First-principles data

We ran r²SCAN0 on ScIn<sub>2</sub>GaN<sub>4</sub>(11-20) (R-3m, No. 166) (film 4.8 angstroms in thickness) (remark: doubtful: the step to a band edge, which was taken from another method's bands, may not hold here) and found that its theoretical band gap is 0.67 eV.
We ran HSE03 on 3R-tungsten disulfide (R3m, No. 160) and found that its theoretical band gap is 1.26 eV. Measurements on it find an optical gap of 2.07 eV (3R).
We ran DFT (PBEsol) on lithium metagermanate (Cmc2<sub>1</sub>, No. 36) and found that its theoretical band gap is 3.70 eV. Measurements on it find an optical gap of 6.0 eV.
When ordered AlP<sub>0.5</sub>Sb<sub>0.5</sub> (P3m1, No. 156) is calculated with revPBE, the theoretical band gap is 0.35 eV.
When the (100) surface of BeCdSn2P4 (I-4) (8.5 Å film) is calculated with PBE+D3, the theoretical band gap is 0.87 eV.
When 3C-silicon carbide(110) (slab thickness 10.8 Å, H-passivated) is calculated with HSE06@PBE, the theoretical band gap is 2.75 eV. When bulk SiC (3C, F-43m) is measured, the band gap is 2.4 eV (300 K).
We ran HSE03 on an isolated sheet of Sn<sub>2</sub>ZnO<sub>3</sub> (P2<sub>1</sub>/m, No. 11) (2L) and found that its theoretical band gap is 2.16 eV.
When an isolated sheet of ordered In<sub>0.25</sub>Ga<sub>0.75</sub>Se (Cm, No. 8) (1-layer-thick film) is calculated with HSE06@PBE, the theoretical band gap is 2.59 eV.
We ran DFT (LDA) on the (11-20) surface of CuPt-ordered GaAlAs2 (R3m) (8.1 Å film) and found that its theoretical band gap is 1.05 eV.
When the (010) surface of In2AlPAs2 (Imm2) (6.2 Å film) is calculated with HSE06@PBE, the theoretical band gap is 1.18 eV.
We ran optB86b-vdW on a (001)-cut slab of magnesium oxide (~10 Å thick, outermost Mg replaced by Ge) and found that its theoretical band gap is 1.81 eV.
We ran HSE06@PBE on the (100) surface of Te8Se (C2) (11.1 Å film) and found that its theoretical band gap is 0.99 eV.
When an isolated sheet of PtTa<sub>2</sub>S<sub>2</sub>Se<sub>4</sub> is calculated with r²SCAN+rVV10, the theoretical band gap is 0.00 eV.
When the (110) surface of SrH2 (Fm-3m) (10.4 Å film) is calculated with DFT (PBEsol), the theoretical band gap is 1.22 eV.
When an isolated sheet of Zr<sub>4</sub>S<sub>4</sub>TeSe<sub>3</sub> is calculated with hybrid DFT (HSE06), the theoretical band gap is 0.98 eV.
We ran HSEsol on Ga<sub>3</sub>SbAs<sub>2</sub>(11-20) (P3m1, No. 156) (film 6.3 angstroms in thickness) and found that its theoretical band gap is 0.76 eV.
We ran PBE+U on TiVO<sub>4</sub>(100) (Pmn2<sub>1</sub>, No. 31) (film 5.6 angstroms in thickness) (remark: doubtful: the result may owe much to the strain of another method's geometry) and found that its theoretical band gap is 0.46 eV.
We ran HSE06@PBE on GaAlO<sub>3</sub> (R3c, No. 161) and found that its theoretical band gap is 5.75 eV. Experiment gives GaAlO3 (alloy, R-3c) a band gap of 6.45 eV (film, XPS energy-loss onset).
We ran DFT (PBE) on orthorhombic dinickel germanide and found that its theoretical band gap is 0.00 eV.
When the (0001) surface of hexagonal WSi2 (P6222) (11.1 Å film) is calculated with hybrid DFT (HSE06), the theoretical band gap is 0.00 eV. In the lab, WSi2 (hexagonal, P6222) shows a band gap of 0.4 eV (film, thermal gap from intrinsic region above 800 K, metastable phase, sheet resistivity vs temperature).
When ScCoTe(110) (F-43m, No. 216) (film 8.4 angstroms in thickness) is calculated with DFT (PBEsol) (remark: doubtful: the gap is so narrow that the bands may be crossed or inverted), the theoretical band gap is 0.13 eV.
When ordered PdGe<sub>0.5</sub>Si<sub>0.5</sub>(010) (P2<sub>1</sub>/m, No. 11) (film 5.2 angstroms in thickness) is calculated with DFT (PBE), the theoretical band gap is 0.00 eV.
When the (100) surface of WTiO4 (I-4m2) (5.9 Å film) is calculated with DFT (r2SCAN), the theoretical band gap is 0.00 eV.
We ran optB88-vdW on NbZrS<sub>2</sub>Te<sub>2</sub> (P2/m, No. 10) and found that its theoretical band gap is 0.00 eV.
When a sheet of BP is calculated with DFT (PBEsol), the theoretical band gap is 0.88 eV.
When B1 lead selenide(001) (film 9.2 angstroms in thickness) is calculated with HSE03, the theoretical band gap is 1.08 eV. As measured, bulk PbSe (cubic, Fm-3m) has a band gap of 0.27 eV (300 K).
We ran DFT (LDA) on Hf<sub>2</sub>TiCN<sub>2</sub> (I4/mmm, No. 139) and found that its theoretical band gap is 0.00 eV.
We ran DFT (r2SCAN) on Ga<sub>5</sub>AlN<sub>6</sub> (P31m, No. 157) and found that its theoretical band gap is 2.72 eV.
When PtPdGeSi(100) (Pmn2<sub>1</sub>, No. 31) (film 7.2 angstroms in thickness) is calculated with optB86b-vdW, the theoretical band gap is 0.00 eV.
When the (001) surface of RbBiO2 (C2/c) (5.0 Å film) is calculated with DFT (PBEsol), the theoretical band gap is 2.28 eV.
We ran DFT (r2SCAN) on La<sub>2</sub>AlGaO<sub>6</sub> (R-3, No. 148) and found that its theoretical band gap is 4.77 eV.
When ordered Ga<sub>0.5</sub>Al<sub>0.5</sub>N(110) (P4/mmm, No. 123) (film 12.4 angstroms in thickness) is calculated with HSE06@PBE, the theoretical band gap is 2.04 eV.